Simulation summary

With PBE+D4, we obtain for Bi$_2$O$_2$Se in I4/mmm, no. 139 (+1.5% biaxial strain parallel to (001)) a hole mass (harmonic mean over directions) of 0.475 m_e, an energy relative to the unstrained cell of 5.070 meV/atom and a mean in-plane stress, positive in tension of 2.847 GPa. When unstrained Bi2O2Se (I4/mmm) is measured, the hole mass is 2.41 m_e (single crystal, longitudinal, ARPES).

With HSE06@PBE, we obtain for rhombohedral LaAlO$_3$ (pressurized to 1.5 GPa) a calculated band gap of 5.91 eV. When LaAlO3 (perovskite, R-3c) at ambient pressure is measured, the band gap is 5.6 eV.

Calculations on RuIr3 in Pm-3m with GGA-PBEsol yield a bulk modulus of 381 GPa. In experiments on Ir0.75Ru0.25 (alloy, Fm-3m), the bulk modulus is 332 GPa (X-ray diffraction in a diamond anvil cell).

Calculations on rock-salt SrTe in Fm-3m, no. 225 (pressurized to 4 GPa) with HSE06@PBE yield a calculated smallest direct gap of 3.017 eV. In the lab, SrTe (Fm-3m) at ambient pressure shows a smallest direct gap of 3.6 eV (optical spectroscopy).